Computed values

| compound | symmetry | case | method | remark | result | experiment |
|---|---|---|---|---|---|---|
| zinc metasilicate | Cm, No. 8 | - | HSE06@PBE | - | calculated band gap 2.97 eV | - |
| SnSi$_4$ | R$\bar{3}$m, No. 166 | under biaxial strain of +2.4% in the (10$\bar{1}$0) plane | PBE | - | E$_{strained}$ − E$_{unstrained}$ 12.65 meV per atom; ⟨σ$_∥$⟩ (tension positive) 3.481 GPa | - |
| Ga$_3$PSb$_2$ | Imm2, No. 44 | - | HSEsol | - | calculated band gap 0.83 eV | - |
| TaFeSe$_4$ | - | two-dimensional structure, uniaxial strain of +3.6% parallel to the shortest primitive vector | PBE | without LO-TO splitting | ω$_{max}$(Γ) 305 cm-1 | - |
| Zr$_2$LaNaO$_6$ | P4/mmm, No. 123 | at 12 GPa | MACE-MPA-0 (machine-learned potential) | - | volume 13.5 Å³/atom | - |
| platinum | Fm$\bar{3}$m, No. 225 | - | SCAN | - | volume 14.8 Å³/atom | volume 15.09 Å³/atom (diffraction) |
| sodium magnesium fluoride | Cmcm, No. 63 | initial space group Cmcm | r2SCAN | - | VRH shear modulus G 38.47 GPa; VRH Young's modulus 97.89 GPa; energy relative to the Pnma phase 28.15 meV per atom; ν$_H$ 0.272; longitudinal wave speed c$_L$ in a polycrystal 6.221 km s⁻¹ | NaMgF3 (orthorhombic perovskite): shear modulus 46.7 GPa (298 K, isotropic average) |
| AlGa$_3$N$_4$ | R$\bar{3}$m, No. 166 | under biaxial strain of -0.75% in the (0001) plane | r2SCAN+D3(BJ) | - | conduction-band effective mass 0.27 m₀ | - |
| CdMnTe2 | P-3m1 | -3% uniaxial strain along [0001] | PBEsol | - | magnetic moment 1.11 μ_B/atom | - |
| SnV$_2$Ge | Pmmm, No. 47 | at 12 GPa | BLYP | - | DOS near E$_F$ (about ±0.2 eV) 0.802 states/eV per atom; ⟨v$_F$⟩ 3.774 10⁵ m/s | - |
| Hf$_2$CN | Fd$\bar{3}$m, No. 227 | - | LDA | - | DOS near E$_F$ (about ±0.4 eV) 0.222 states/eV per atom | - |
| Sn$_2$SiGeO$_8$ | Pmmm, No. 47 | under biaxial strain of +0.5% in the (001) plane | AM05 | - | orientationally averaged effective hole mass (harmonic average) 1.779 m₀; E$_{strained}$ − E$_{unstrained}$ 0.945 meV per atom; ⟨σ$_∥$⟩ (tension positive) 2.759 GPa | - |